Formula, Symmetry, Method, Bulk modulus [GPa], measured
triclinic TiHf₇O₁₆, P1, r2SCAN, 159, -
tetragonal TiZr₂HfN₄, P4/mmm, r2SCAN, 267, -
rhombohedral MgThAsN, R-3m, r2SCAN, 81, -
monoclinic MgSb₂, P2₁/c, r²SCAN+rVV10, 33, -
trigonal Ca₂Na₅N, P-3m1, r²SCAN+rVV10, 15, -
rhombohedral Al₅SiP₄, R3m, r2SCAN, 84, -
tetragonal Ag₆Ca, I4/mmm, r2SCAN, 80, -
tetragonal SnMg₂GeP₄, I-4, r2SCAN, 67, -
cubic perovskite BZO, -, r²SCAN+rVV10, 168, -
cubic Be₄SiP₄, P-43m, r2SCAN, 104, -
orthorhombic Be₂ZnTe₃, Imm2, r²SCAN+rVV10, 58, -
triclinic Ti₂Cu₃Na₆GeO₁₂, P-1, r²SCAN+U, 115, -
MgAl2Te4, P-42m, r²SCAN+rVV10, 35, -
rhombohedral Bi₃YTe₆, R-3m, r²SCAN+rVV10, 28, -
tetragonal Fe₅Te₄, P4mm, r2SCAN, 35, -
cubic ZrAs (zirconium monoarsenide), Fm-3m, r²SCAN+rVV10, 129, -
triclinic Si₁₆BC₁₄N, P1, r2SCAN, 221, -
orthorhombic InNb₃N, Cmcm, r2SCAN, 172, -
rhombohedral ZnGeB₂O₆, R-3, r2SCAN, 186, -
cubic MoGe, P2₁3, r2SCAN, 201, -
MgNi, Pm-3m, r2SCAN, 97, -
rock-salt vanadium monocarbide, Fm-3m, r2SCAN, 323, -
cubic AgIrLi₂, Fm-3m, r2SCAN, 90, -
triclinic Ir₅Rh₃Sb₈Se₆S₂, P1, r2SCAN, 135, -
rhombohedral VO₄B, R3m, r²SCAN+U, 34, -
tetragonal CrCs₂H₅, P4/mmm, r2SCAN, 19, -
hexagonal Al₃AuMg₆, P6₃mc, PBEsol, 53, -
tetragonal ZrSiSe (zirconium silicon selenide), P4/nmm, r²SCAN+rVV10, 107, "bulk modulus 80 GPa (tetragonal P4/nmm, 298 K, Birch-Murnaghan fit, B0' = 16, high-pressure synchrotron XRD)"
CuAu-I-type IrMn, -, r2SCAN, 225, -
monoclinic La₂Si₂As₂P₃H, P2₁, PBEsol, 64, -
Föppl-structure dilithium peroxide, -, r2SCAN, 81, "bulk modulus 94.77 GPa (powder, synchrotron XRD in a diamond anvil cell to 57 GPa)"
orthorhombic InF₃ (indium(III) fluoride), Cmcm, r2SCAN, 22, -